Computed values

Task: estimate the PET-MAD-S 1.6 (machine-learned potential) result for Cd4PbS5 in I4/mmm, No. 139.
Answer: average volume per atom 22 Å³ per atom

Q: What does PBEsol give for 3R-CuScO2?
A: The average volume per atom is 13 Å³ per atom.
Experimentally, CuScO2 (R-3m) has a volume of 12.75 Å³/atom (diffraction).

Task: estimate the PBEsol result for RuTiHf2 in P4/mmm, No. 123 (biaxial ε∥ = -0.75%, (001) plane).
Answer: average volume per atom 18 Å³ per atom

Q: What does PBEsol give for Pt3S4 in R-3m (at 1 GPa)?
A: The average volume per atom is 17 Å³ per atom.

Q: What does PET-MAD-S 1.6 (machine-learned potential) give for ordered In0.5GaAl0.5PN in P2, No. 3 (-1% uniaxial strain parallel to [010])?
A: The average volume per atom is 16 Å³ per atom.

Task: estimate the HSE06 result for ZrHf2SiC4 in P3m1, No. 156 (P3m1 chemical order, 40% hetero-pairs).
Answer: average volume per atom 15 Å³ per atom

Task: estimate the r2SCAN result for Pt4Ni3 in R3 (spins alternating (0001) planes).
Answer: average volume per atom 14 Å³ per atom

Task: estimate the PBEsol result for In3Se in I4/mmm, No. 139.
Answer: average volume per atom 25 Å³ per atom

Q: What does r2SCAN give for NiIr8 in I4/mmm, No. 139?
A: The average volume per atom is 14 Å³ per atom.

Task: estimate the PET-MAD-S 1.6 (machine-learned potential) result for NbSi2O6 in P-31m, No. 162 (+1.5% uniaxial strain parallel to [0001]).
Answer: average volume per atom 9 Å³ per atom

Q: What does r2SCAN give for WMoSrS6 in C2/m, No. 12?
A: The average volume per atom is 24 Å³ per atom.

Q: What does vdW-DF3-opt1 give for C8H24Ga2N2 in P21/c, No. 14?
A: The average volume per atom is 9 Å³ per atom.